DFT results

According to r2SCAN+SOC, Si substituting for Al (next to 12 Al) in NiAl7 (space group Fm-3m) (1 in 28) has a density of states within about 0.4 eV of the Fermi energy of 0.400 states/eV per atom.

At the r²SCAN level, the (11-20) surface of Ir3Co (space group R-3m) (8.0 Å film) shows a calculated E_g of 0.0 eV.

According to GGA-PBEsol, v_{Co}^0 in CrCoPt2 (space group No. 123) (cell size N_atoms = 32) (remark: doubtful) has a mean outward relaxation of the nearest neighbours around the defect of -0.011 angstrom and a largest host-atom relaxation distance of 0.018 angstrom.

At the HSE03 level, Pt3AgCu4 (space group No. 25) shows a density of states within about 0.4 eV of the Fermi energy of 0.363 states/eV per atom.

In the lab, Sr2CoWO6 (P21/c) shows a = 5.613 Å (2 K, neutron powder diffraction, on the paper's own axes). At the r²SCAN level, Sr2CoWO6 (space group No. 14) shows a unit-cell parameter a of 5.605 angstrom, a length of lattice vector b of 5.593 angstrom and a unit-cell parameter c of 9.680 angstrom.

According to r²SCAN, the (11-20) surface plane of AuIn4Sb (space group No. 166) (thickness t = 4.6 Å) (remark: doubtful) has a work function of 4.3 eV.

According to EV93, Rh_{Nb} in monoclinic AlNbO4 (sublattice concentration 1/6) has a M_tot per cell of 2.008 μ_B and a highest spin magnetic moment among all atomic sites of 0.961 μ_B.

According to HSE12s, the (100) surface plane of Ti5In2Sb (space group No. 139) (thickness t = 4.1 Å) has a density of states within about 0.2 eV of the Fermi energy of 0.585 states/eV per atom.

At the r²SCAN level, Ti_{Ta} in TaIr2 (space group No. 62) (sublattice concentration 1/8) shows a unit-cell parameter a of 5.540 angstrom, a length of lattice vector b of 3.943 angstrom, a unit-cell parameter c of 8.348 angstrom, a ⟨d⟩ from the doped site to its 12 NNs of 2.789 angstrom and a relative change in volume per atom of -0.606 %.

At the vdW-DF-cx+U+SOC level, CdI2-type CoBr2 shows a net magnetization of 1.0 Bohr magnetons per atom.

According to HSE06, a neutral Sb-on-Ga antisite in Ga2AlPSb2 (space group I-4m2) (30-atom cell) has a calculated largest gap near E_F of 0.849 eV and a calculated HOMO-LUMO gap of 0.849 eV.

According to HSE06, the (001) surface plane of HfVGe (space group No. 129) (thickness t = 7.2 Å) has a calculated E_g of 0.0 eV.

According to N12, ordered ScHf0.5Zr2.5N4 (space group No. 139) has a density of states within about 0.4 eV of the Fermi energy of 0.299 states/eV per atom and a mixing energy relative to ScZr3N4 and ScHf3N4 in the Pm-3m structure of -1.891 meV atom⁻¹.

According to r²SCAN, the (100) surface plane of RhAu3Cu4 (space group No. 12) (thickness t = 8.0 Å) has a work function of 4.8 eV.

According to PET-OMat-S (machine-learned potential), the (010) surface plane of Ni5Ge (space group No. 65) (thickness t = 5.2 Å) has an E_surf of 2.4 J m⁻².

According to GGA-PBEsol, Zr3Rh2PdAl3 (space group No. 189) has a formation energy from the elements of -0.8 eV/atom.

At the HSE12s level, the (11-20) surface of Sr2RhZn (space group R3m) (4.3 Å film) (remark: doubtful) shows a density of states within about 0.2 eV of the Fermi energy of 0.651 states/eV per atom.

According to r²SCAN, Lu_{Mo} in C11b MoGe2 (sublattice concentration 1/9) has a substitution energy of 0.2 eV.

At the rVV10 level, a free-standing 2D crystal of ordered Hf0.5Ti0.5SSe (space group No. 6) (1L nanosheet) shows a cleaving energy of 0.4 J m⁻².

According to r2SCAN+D3(BJ)-ATM, F substituting for O in Ba2IrZnO6 (space group Fm-3m) (1 in 18) (remark: not the ground state; doubtful: it includes the strain energy of another functional's geometry) has a substitution energy of -1.7 eV.

At the r2SCAN+SOC level, Y3PtAuAgIn3 (space group No. 143) shows a density of states within about 0.4 eV of the Fermi energy of 0.391 states/eV per atom.

At the HSE06 level, ordered Ir4Mg2.5Cd0.5Si (space group No. 38) shows a volume per atom of 14 Å³ per atom.

According to HISS, Tl_{Al} in CaZn4Al2 (space group No. 139) (sublattice concentration 1/8) has a density of states within about 0.4 eV of the Fermi energy of 0.323 states/eV per atom.

According to r²SCAN, the (110) surface plane of Cs2NaCrF6 (space group No. 225) (thickness t = 12.2 Å) has an ionisation energy of 5.1 eV.

According to r²SCAN, H_{i}^0 in Ru5Si3 (space group No. 193) (cell size N_atoms = 32) has a density of states within about 0.4 eV of the Fermi energy of 0.653 states/eV per atom.

According to SG4, Ta substituting for Nb (site 1 of 2) in HfNb3C4 (space group Cmmm) (1 in 12) has a density of states within about 0.4 eV of the Fermi energy of 0.331 states/eV per atom.

According to PET-OMAD-S (machine-learned potential), ordered Cs0.5Rb0.5Cd4P2Bi (space group No. 12) has a volume per atom of 28 Å³ per atom.

According to PBEsol+SOC, NbMo2CrN2 (space group P4mm) has a calculated E_g of 0.0 eV.

At the rVV10 level, Sb4S2SeTe3 (space group P1) shows a calculated largest gap near E_F of 0.471 eV and a calculated HOMO-LUMO gap of 0.471 eV.

According to GGA-PBEsol, W2NiB2 (space group No. 71) has a formation energy from the elements of -0.5 eV/atom.

According to HSEsol, Mg_{Zn}^0 in ordered Mg0.5Zn0.5Rh (space group No. 123) (cell size N_atoms = 32) has a density of states within about 0.4 eV of the Fermi energy of 0.374 states/eV per atom.

According to HISS, the (100) surface plane of LiCl2 (space group No. 2) (thickness t = 7.0 Å) has a calculated lowest direct bandgap of 5.274 eV.